MnP-type NiSi: theory against experiment

### Plasma energy
| source | value | notes |
|---|---|---|
| DFT (r2SCAN) | 5.41 eV | calculated |
| DFT (PBEsol) | 5.35 eV | calculated |
| r2SCAN, from the optical spectrum | 5.4 eV | calculated |
| r2SCAN, from the Fermi surface | 5.43 eV | calculated |
| PBEsol, from the Fermi surface | 5.32 eV | calculated |
| expt. | 3.8 eV | Drude fit to optical constants |

### Resistivity at 300 K
| source | value | notes |
|---|---|---|
| DFT (PBEsol) | 8.72 μΩ cm | calculated |
| DFT (r2SCAN) | 9.262 μΩ cm | calculated |
| expt. | 14 μΩ cm | - |
| expt. | 20.3 μΩ cm | bulk material, depends strongly on preparation |

### Density
| source | value | notes |
|---|---|---|
| DFT (PBEsol) | 6.102 g/cm³ | calculated |
| DFT (PBE) | 5.896 g/cm³ | calculated |
| DFT (r2SCAN) | 6.06 g/cm³ | calculated |
| DFT (LDA) | 6.22 g/cm³ | calculated |
| r2SCAN+rVV10 | 6.1 g/cm³ | calculated |
| revTPSS | 6.17 g/cm³ | calculated |
| expt. | 5.86 g/cm³ | B31 (MnP type) |
| expt. | 5.99 g/cm³ | - |
| expt. | 5.97 g/cm³ | orthorhombic, calculated from X-ray lattice constants |
| expt. | 5.92 g/cm³ | - |